| Crystal | Space group | Case | Theory | Remark | Result | experiment |
|---|---|---|---|---|---|---|
| HfV<sub>2</sub>TiSi<sub>8</sub> | Amm2, orthorhombic | - | PBE | - | average DOS within approximately ±0.4 eV of the Fermi level 0.507 states/eV per atom | - |
| Ag<sub>2</sub>InSn | P2/m, monoclinic | SL with (m, n) = (1, 1) | PBE+D3(BJ) | - | average DOS within approximately ±0.4 eV of the Fermi level 0.340 states/eV per atom | - |
| WRe3 | P-6m2 | - | PBEsol | - | formation energy from the elements 0.1 eV atom⁻¹ | - |
| MgCdHg<sub>2</sub>Te<sub>4</sub> | Pc, monoclinic | SL with (m, n) = (2, 2) | SevenNet-0+D3(BJ) (machine-learned potential) | - | bulk modulus K 39 GPa | - |
| GeS<sub>2</sub> | Ibam, orthorhombic | - | MACE-MPA-0+D3(BJ) (machine-learned potential) | - | formation energy from the elements -0.4 eV atom⁻¹ | GeS2 (P21/c): formation enthalpy = -125 kJ/mol (at 298 K, by fluorine bomb calorimetry) |
| Mg<sub>3</sub>As<sub>2</sub> | Pn-3m, cubic | - | PBE | - | orientationally averaged effective hole mass (harmonic average) 0.504 mₑ | - |
| In<sub>2</sub>Al<sub>4</sub>As<sub>4</sub>BiP | P3m1, trigonal | SL with (m, n) = (2, 2) | PBEsol | - | cell volume per atom 25 Å3/atom | - |
| WSTe | - | 2D slab, two monolayers stacked with a 180° twist, sulfur above tungsten | r2SCAN | doubtful | CBM depth below vacuum 3.1 eV | - |
| HgZnSiSe<sub>2</sub>S<sub>2</sub> | C2, monoclinic | SL with (m, n) = (1, 1) | PBE+D3(BJ)+U | - | average electron effective mass 0.19 mₑ | - |
| Y<sub>2</sub>TaNbO<sub>8</sub> | P1, triclinic | SL with (m, n) = (2, 2) | PBE | doubtful | average electron effective mass 2.03 mₑ | - |
| CrMoN<sub>2</sub> | P6<sub>3</sub>/mmc, hexagonal | - | PBEsol | - | average DOS within approximately ±0.4 eV of the Fermi level 0.599 states/eV per atom | - |
| HfSi<sub>2</sub>C<sub>3</sub> | P6<sub>3</sub>mc, hexagonal | - | SCAN | - | average electron effective mass 0.64 mₑ | - |
| ordered CsI<sub>0.5</sub>Br<sub>0.5</sub> | P4/mmm, tetragonal | SL with (m, n) = (1, 1) | GW (G0W0 from LDA) | - | theoretical bandgap 5.9 eV | - |
| Hf2Zr2CN3 | Cm | 4 + 4 superlattice | PBEsol | - | formation energy from the elements -1.8 eV atom⁻¹ | - |
| ordered Hf<sub>0.5</sub>Ti<sub>0.5</sub>N | P-3m1, trigonal | - | PET-OMat-S (machine-learned potential) | - | cell volume per atom 11 Å3/atom | - |
| CdF<sub>2</sub> | - | 2D slab, bilayer, parallel stacking, F over F | HSE06 | - | theoretical E<sub>g</sub> (direct) 5.655 eV | - |
| Li4Ag2BiSb | P-4m2 | 2 + 2 superlattice | PET-OMAD-S (machine-learned potential) | - | formation energy from the elements -0.4 eV atom⁻¹ | - |
| BaSrZrSnO<sub>6</sub> | P4/mmm, tetragonal | SL with (m, n) = (2, 2) | PBEsol | - | formation energy from the elements -2.9 eV atom⁻¹ | - |
| GaS | - | 2D slab, two stacked monolayers, same orientation, sulfur over hollow sites | PET-MAD-S 1.6+D3(BJ) (machine-learned potential) | - | binding energy per unit area between the two layers 0.298 J/m^2 | - |
| SnSTe | - | 2D slab, bilayer, 0° twist, Te atop Sn | optB86b-vdW | doubtful | work function 5.7 eV | - |
| SnS2 | - | sheet, two layers, parallel, S over a deeper S | PBE+D3(BJ) | - | CBM depth below vacuum 5.2 eV | - |
| SnSb<sub>2</sub>Te<sub>4</sub> | - | 2D slab, double layer, interlayer rotation 180°, Te–Te eclipsed across the interface | HSE06@PBE | - | theoretical bandgap 0.8 eV | - |
| Cd<sub>2</sub>MgZnS<sub>2</sub>Se<sub>2</sub> | P3m1, trigonal | SL with (m, n) = (3, 3) | MACE-MPA-0 (machine-learned potential) | - | formation energy from the elements -0.8 eV atom⁻¹ | - |
| LaAg<sub>2</sub> | P6/mmm, hexagonal | - | r2SCAN | - | bulk modulus K 58 GPa | - |